DFT results

Calculations on CrW3C2N2 in P-6m2 with MACE-MPA-0 (machine-learned potential) yield a shear modulus (VRH average) of 176.4 GPa, an E_Hill of 464.7 GPa, a stiffness matrix element C11 of 650.9 GPa, a stiffness matrix element C12 of 312.3 GPa, a stiffness matrix element C13 of 291.0 GPa and a stiffness matrix element C33 of 730.6 GPa.
Calculations on monoclinic MgCo2O3 in C2/m with PET-OMat-S (machine-learned potential) yield a shear modulus (VRH average) of 87.19 GPa, an E_Hill of 219.4 GPa, a Hill-averaged Poisson ratio of 0.258, a vL (polycrystal) of 7.048 km/s, a speed of sound (shear waves, polycrystal) of 4.025 km/s and an elastic Debye temperature θD of 622.7 K.
With PET-OMat-S (machine-learned potential), we obtain for hexagonal Ni3Fe in P63/mmc a shear modulus (VRH average) of 89.94 GPa, an E_Hill of 230.8 GPa, a structural energy difference relative to the Pm-3m form of 7.26 meV atom⁻¹, a Hill-averaged Poisson ratio of 0.283, a vL (polycrystal) of 5.827 km/s and a speed of sound (shear waves, polycrystal) of 3.206 km/s.
With PET-OMat-S (machine-learned potential), we obtain for tetragonal Ta2NiSi2 in P4/mbm a shear modulus (VRH average) of 91.81 GPa, an E_Hill of 238.3 GPa, a stiffness matrix element C11 of 276.9 GPa, a stiffness matrix element C12 of 128.7 GPa, a stiffness matrix element C13 of 175.0 GPa and a stiffness matrix element C33 of 263.2 GPa.
With Stillinger-Weber (force field), we obtain for CdHg3Zn3S7 in R3m a shear modulus (VRH average) of 30.59 GPa, an E_Hill of 81.69 GPa, a stiffness matrix element C11 of 130.1 GPa, a stiffness matrix element C12 of 60.37 GPa, a stiffness matrix element C13 of 58.21 GPa and a stiffness matrix element C33 of 129.5 GPa.
With DFT (PBEsol), we obtain for Ca3GdNP2 in Immm a shear modulus (VRH average) of 47.79 GPa, an E_Hill of 117.1 GPa, a largest local magnetic moment (spin contribution) of 6.758 μB, a Hill-averaged Poisson ratio of 0.225, a vL (polycrystal) of 5.935 km/s and a speed of sound (shear waves, polycrystal) of 3.537 km/s.
Calculations on orthorhombic MnPt2Al in Cmmm with PET-OMat-S (machine-learned potential) (remark: not the ground state) yield a shear modulus (VRH average) of 70.46 GPa, an E_Hill of 182.7 GPa, a Hill-averaged Poisson ratio of 0.296, a vL (polycrystal) of 4.282 km/s, a speed of sound (shear waves, polycrystal) of 2.303 km/s and an elastic Debye temperature θD of 312.1 K.
Calculations on tetragonal Gd3TiO in P-4m2 with DFT (r2SCAN) (remark: doubtful) yield a shear modulus (VRH average) of 40.43 GPa, an E_Hill of 102.0 GPa, a stiffness matrix element C11 of 108.7 GPa, a stiffness matrix element C12 of 56.85 GPa, a stiffness matrix element C13 of 49.87 GPa and a stiffness matrix element C33 of 111.3 GPa.
With MACE-MPA-0 (machine-learned potential), we obtain for tetragonal TaMoCo5Rh in P4/mmm a shear modulus (VRH average) of 124.7 GPa, an E_Hill of 319.7 GPa, a stiffness matrix element C11 of 373.9 GPa, a stiffness matrix element C12 of 187.4 GPa, a stiffness matrix element C13 of 181.6 GPa and a stiffness matrix element C33 of 347.2 GPa.
With MACE-MPA-0 (machine-learned potential), we obtain for LiGeBiS3 in P3m1 a shear modulus (VRH average) of 19.03 GPa, an E_Hill of 50.48 GPa, a stiffness matrix element C11 of 81.70 GPa, a stiffness matrix element C12 of 37.54 GPa, a stiffness matrix element C13 of 32.46 GPa and a stiffness matrix element C33 of 70.01 GPa.
Calculations on tetragonal K3Tl2Br5 in I4/mmm with MACE-MPA-0 (machine-learned potential) yield a shear modulus (VRH average) of 5.70 GPa, an E_Hill of 15.18 GPa, a stiffness matrix element C11 of 22.50 GPa, a stiffness matrix element C12 of 16.14 GPa, a stiffness matrix element C13 of 6.04 GPa and a stiffness matrix element C33 of 33.63 GPa.
With PET-OMAD-S (machine-learned potential), we obtain for NbMoAlC in P-3m1 a shear modulus (VRH average) of 106.5 GPa, an E_Hill of 264.7 GPa, a stiffness matrix element C11 of 286.4 GPa, a stiffness matrix element C12 of 93.39 GPa, a stiffness matrix element C13 of 120.2 GPa and a stiffness matrix element C33 of 304.1 GPa.
Calculations on tetragonal Nb3W4Mo in P4/mmm with PET-OMat-S (machine-learned potential) yield a shear modulus (VRH average) of 78.91 GPa, an E_Hill of 213.3 GPa, a stiffness matrix element C11 of 382.8 GPa, a stiffness matrix element C12 of 170.7 GPa, a stiffness matrix element C13 of 168.1 GPa and a stiffness matrix element C33 of 375.1 GPa.
With SevenNet-l3i5 (machine-learned potential), we obtain for Cd3Cu3TeS3Se2 in Cm a shear modulus (VRH average) of 10.50 GPa, an E_Hill of 29.56 GPa, a Hill-averaged Poisson ratio of 0.408, a vL (polycrystal) of 3.587 km/s, a speed of sound (shear waves, polycrystal) of 1.414 km/s and an elastic Debye temperature θD of 165.4 K.
Calculations on orthorhombic ZrSc2Pt3Hg3 in Amm2 with PET-OMAD-S (machine-learned potential) yield a shear modulus (VRH average) of 33.88 GPa, an E_Hill of 93.30 GPa, a Hill-averaged Poisson ratio of 0.377, a vL (polycrystal) of 3.560 km/s, a speed of sound (shear waves, polycrystal) of 1.581 km/s and an elastic Debye temperature θD of 200.4 K.
Calculations on monoclinic Co3Ni7 in C2/m with EAM (force field) yield a shear modulus (VRH average) of 78.72 GPa, an E_Hill of 206.1 GPa, a Hill-averaged Poisson ratio of 0.309, a vL (polycrystal) of 5.661 km/s, a speed of sound (shear waves, polycrystal) of 2.975 km/s and an elastic Debye temperature θD of 445.8 K.
Calculations on hexagonal VPd3 in P63/mmc with DFT (PBEsol) yield a shear modulus (VRH average) of 76.34 GPa, an E_Hill of 204.8 GPa, a stiffness matrix element C11 of 343.2 GPa, a stiffness matrix element C12 of 155.5 GPa, a stiffness matrix element C13 of 142.0 GPa and a stiffness matrix element C33 of 368.6 GPa. When VPd3 (I4/mmm) is measured, the shear modulus is 75.5 GPa (ultrasonic sound velocities at 10 MHz).
With PET-OMat-S (machine-learned potential), we obtain for tetragonal Sc2OsCu in P4/mmm a shear modulus (VRH average) of 53.04 GPa, an E_Hill of 136.8 GPa, a stiffness matrix element C11 of 204.7 GPa, a stiffness matrix element C12 of 63.89 GPa, a stiffness matrix element C13 of 77.60 GPa and a stiffness matrix element C33 of 140.3 GPa.
Calculations on orthorhombic CaLaNi2Si4 in Amm2 with PET-OMat-S (machine-learned potential) yield a shear modulus (VRH average) of 55.18 GPa, an E_Hill of 139.5 GPa, a Hill-averaged Poisson ratio of 0.264, a vL (polycrystal) of 5.959 km/s, a speed of sound (shear waves, polycrystal) of 3.374 km/s and an elastic Debye temperature θD of 430.2 K.
With rigid-ion Morse (force field), we obtain for monoclinic Gd2Sn2O7 in C2/m a shear modulus (VRH average) of 33.40 GPa, an E_Hill of 89.37 GPa, a Hill-averaged Poisson ratio of 0.338, a vL (polycrystal) of 4.740 km/s, a speed of sound (shear waves, polycrystal) of 2.347 km/s and an elastic Debye temperature θD of 307.9 K.
With MACE-MPA-0 (machine-learned potential), we obtain for rhombohedral BiTl2FeO6 in R3 (remark: not the ground state) a shear modulus (VRH average) of 31.91 GPa, an E_Hill of 87.46 GPa, a stiffness matrix element C11 of 186.9 GPa, a stiffness matrix element C12 of 114.3 GPa, a stiffness matrix element C13 of 85.13 GPa and a stiffness matrix element C33 of 117.8 GPa.
With PET-OMat-S (machine-learned potential), we obtain for Pd9NiIn2 in P4/mmm a shear modulus (VRH average) of 39.16 GPa, an E_Hill of 107.9 GPa, a stiffness matrix element C11 of 172.8 GPa, a stiffness matrix element C12 of 131.7 GPa, a stiffness matrix element C13 of 137.1 GPa and a stiffness matrix element C33 of 171.5 GPa.
Calculations on tetragonal LiYO2 in P4/nmm with DFT (PBEsol) yield a shear modulus (VRH average) of 27.55 GPa, an E_Hill of 76.79 GPa, a stiffness matrix element C11 of 233.2 GPa, a stiffness matrix element C12 of 60.16 GPa and a stiffness matrix element C13 of 64.15 GPa.
With PET-OMat-S (machine-learned potential), we obtain for K2ZrF6 in P-62m (on the lattice of K2UF6) a shear modulus (VRH average) of 13.78 GPa, an E_Hill of 35.45 GPa, a stiffness matrix element C11 of 49.54 GPa, a stiffness matrix element C12 of 28.61 GPa, a stiffness matrix element C13 of 5.46 GPa and a stiffness matrix element C33 of 70.05 GPa.
With DFT (PBEsol), we obtain for rhombohedral YAlCO in R-3m a shear modulus (VRH average) of 108.7 GPa, an E_Hill of 266.6 GPa, a stiffness matrix element C11 of 311.6 GPa, a stiffness matrix element C12 of 76.65 GPa and a stiffness matrix element C13 of 103.2 GPa.
Calculations on SbAlO3 in R3m with DFT (r2SCAN) yield a shear modulus (VRH average) of 55.30 GPa, an E_Hill of 143.5 GPa, a Hill-averaged Poisson ratio of 0.298, a vL (polycrystal) of 5.772 km/s, a speed of sound (shear waves, polycrystal) of 3.098 km/s and an elastic Debye temperature θD of 458.4 K.
Calculations on orthorhombic CrCu3Al2 in Cmmm with SevenNet-0 (machine-learned potential) yield a shear modulus (VRH average) of 37.30 GPa, an E_Hill of 102.2 GPa, a Hill-averaged Poisson ratio of 0.370, a vL (polycrystal) of 5.395 km/s, a speed of sound (shear waves, polycrystal) of 2.447 km/s and an elastic Debye temperature θD of 347.8 K.
With MACE-MPA-0 (machine-learned potential), we obtain for tetragonal V7Ni in I4/mmm a shear modulus (VRH average) of 51.20 GPa, an E_Hill of 141.3 GPa, a stiffness matrix element C11 of 259.8 GPa, a stiffness matrix element C12 of 173.0 GPa, a stiffness matrix element C13 of 157.4 GPa and a stiffness matrix element C33 of 275.2 GPa.
With DFT (PBEsol), we obtain for monoclinic Cd2HfZrN4 in P2/m (on the lattice of Mg2HfZrN4) a shear modulus (VRH average) of 112.0 GPa, an E_Hill of 299.6 GPa, a Hill-averaged Poisson ratio of 0.338, a vL (polycrystal) of 6.701 km/s and a speed of sound (shear waves, polycrystal) of 3.314 km/s.
Calculations on rhombohedral Ti3SbTe6 in R-3 with PET-OMat-S (machine-learned potential) yield a shear modulus (VRH average) of 13.38 GPa, an E_Hill of 35.38 GPa, a stiffness matrix element C11 of 63.88 GPa, a stiffness matrix element C12 of 19.32 GPa, a stiffness matrix element C13 of 21.88 GPa and a stiffness matrix element C33 of 46.39 GPa.
With MACE-MPA-0 (machine-learned potential), we obtain for tetragonal Ti3Mo4 in I4/mmm a shear modulus (VRH average) of 57.50 GPa, an E_Hill of 156.2 GPa, a stiffness matrix element C11 of 334.2 GPa, a stiffness matrix element C12 of 100.5 GPa, a stiffness matrix element C13 of 122.0 GPa and a stiffness matrix element C33 of 292.2 GPa.
With SevenNet-0 (machine-learned potential), we obtain for rhombohedral GePb6C6Sn in R3m a shear modulus (VRH average) of 15.28 GPa, an E_Hill of 43.21 GPa, a stiffness matrix element C11 of 123.8 GPa, a stiffness matrix element C12 of 68.34 GPa, a stiffness matrix element C13 of 60.31 GPa and a stiffness matrix element C33 of 130.9 GPa.